ordered Bi$_2$Se$_{0.75}$S$_{0.25}$ (P3m1) by PET-OMAD-S (machine-learned potential) (remark: without LO-TO splitting) → ω$_{max}$(Γ) 210 cm-1
VAsCl, atomically thin sheet by DFT-PBEsol (remark: doubtful) → density of states within about 0.2 eV of the Fermi energy 0.522 states/eV per atom, spin polarisation in the vicinity of the Fermi level -43.13 %
Mg$_3$SeTe$_2$ (P3m1) by GLLB-SC → effective mass of electrons 0.24 mₑ
calcite CaCO$_3$, at 2 GPa by RPBE → calculated energy band gap 4.97 eV
ScVMnOs (F$\bar{4}$3m) by DFT-PBE (remark: doubtful) → enthalpy of formation -0.19 eV/atom
BaSnS$_3$ (P3m1) by DFT-PBEsol → enthalpy of formation -0.82 eV/atom
Pb$_2$HgI$_6$ (P3m1) by SevenNet-l3i5+D3(BJ) (machine-learned potential) → mean atomic volume 39.6 Å³ per atom
β-LiAl (Fd-3m), +2% uniaxial strain along [001] by PET-OMAD-S (machine-learned potential) → mean atomic volume 15.9 Å³ per atom
Fe2Ni (P-3m1) by DFT (r2SCAN) → calculated density 8.194 g/cm³, average nearest-neighbor distance 2.504 Å, unit cell dimension a 2.538 Å, cell parameter along the c axis 6.191 Å, mean distance d$_{avg}$ of the 12 nearest atoms from the Fe site 2.541 Å
C15 Au$_2$Na by DFT-PBEsol → density of states within about 0.2 eV of the Fermi energy 0.232 states/eV per atom, Poisson's ratio ν$_H$ in the Hill approximation 0.336, longitudinal sound speed in the polycrystalline material 3.354 km s⁻¹, transverse acoustic velocity v$_T$ in polycrystalline form 1.667 km s⁻¹, Debye temperature from elastic constants 204.9 K
Sc$_6$GaAlN$_8$ (P3m1) by DFT-PBEsol → calculated direct band gap 1.119 eV
h-WO$_3$ (P6/mmm), -1% uniaxial deformation along [11$\bar{2}$0] by DFT-PBE → cell parameter along the c axis 3.836 Å, calculated density 6.297 g/cm³, average nearest-neighbor distance 1.914 Å, shortest W–X distance (X in the first shell) 1.906 Å, longest center-to-vertex distance in the W coordination polyhedron 1.920 Å, strain averaged over the two transverse directions 0.137 % [experiment: unstrained WO3 (P21/c): density = 7.16 g/cm³ (specific gravity); unstrained WO3 (P6/mmm): a = 7.298, c = 3.899 Å (powder, diffraction)]